Simulation summary

Compound, Space group, Theory, Result, observed
MgBa2B2O6, "R-3m, rhombohedral", SevenNet-l3i5+D3(BJ) (machine-learned potential), mean atomic volume 13 Å³/atom, volume 12.38 Å³/atom (diffraction)
BaCaCu4Si4, Cmmm, hybrid DFT (HSE06), lowest optical phonon frequency at Γ (imaginary shown as negative) 66.31 1/cm, -